With TM, we obtain for IrBa2O6 in #225 (under biaxial strain of +4.5% in the (110) plane) a DOS near EF (about ±0.2 eV) of 0.673 states/eV per atom.
With MS-PBEl, we obtain for Zr5Cu3 in P4/mmm a ΔEf of -0.15 eV/atom.
With HSE03, we obtain for layered perovskite strontium orthotitanate (under uniaxial strain of +4.5% in the [110] direction, other dimensions fixed) a calculated E_gap of 3.03 eV. In experiments on unstrained Sr2TiO4 (I4/mmm), the band gap is 3.52 eV (powder, 295 K, diffuse reflectance).
Calculations on In3Ir2Co in #164 (with the lattice vectors of CoNi2In3) with PBEsol yield a magnetization M of 0.11 Bohr magnetons per atom.
With HSE06, we obtain for NaCuBrI in P3m1 a calculated direct band gap of 2.852 eV.
Calculations on Rb2SbSeCl5 in #107 with TPSSh yield a calculated direct band gap of 1.090 eV.
With PBEsol+DMFT, we obtain for Ni7Fe2Mn5 in #123 a max. long-lived d moment (PM state) of 3.555 μ_B and a max. d-shell μ_inst of 3.704 μ_B.
Calculations on Al4MoNb3 in #2 with HSE06 (remark: doubtful: it includes the strain energy of another functional's geometry) yield a relative energy vs. I4mm ordering of 1.992 meV per atom.
With vdW-DF-C09, we obtain for LaMg4Ge3 in #123 a ΔEf of -0.44 eV/atom.
Calculations on NiRu2PtGe4 in #6 with r2SCAN+rVV10 (remark: doubtful: it includes the strain energy of another functional's geometry) yield a ΔEf of -0.33 eV/atom.
Calculations on Co4ZnMgS8 in #216 (under biaxial strain of -2% in the (111) plane) with r2SCAN yield an energy difference ΔE with respect to the unstrained lattice of 9.506 meV per atom and a direction-averaged in-plane stress σip (positive for tension) of -4.652 GPa.
With PBEsol, we obtain for layered lithium chromium oxide (AFM, alternating (0001) planes) a mean atomic volume of 8.7 Å³ per atom. As measured, LiCrO2 (R-3m) has a volume of 8.76 Å³/atom (diffraction).
With PBEsol, we obtain for In2CaGeO6 in #146 (R3 ordering, 60% unlike pairs) a ΔEf of -1.93 eV/atom.
Calculations on magnesium boron nitride (Mg3BN3) in #123 with OFR2 (remark: doubtful) yield a directional harmonic mean hole mass ⟨1/mh*⟩⁻¹ of 0.773 m0.
With HSE06+D3(BJ), we obtain for C12H10N2Te2 in P1 (at 4.5 GPa) a calculated E_gap of 2.05 eV.
With vdW-DF-cx, we obtain for C7Cl9N in #43 (remark: doubtful: it includes the strain energy of another functional's geometry) a ΔEf of -0.14 eV/atom.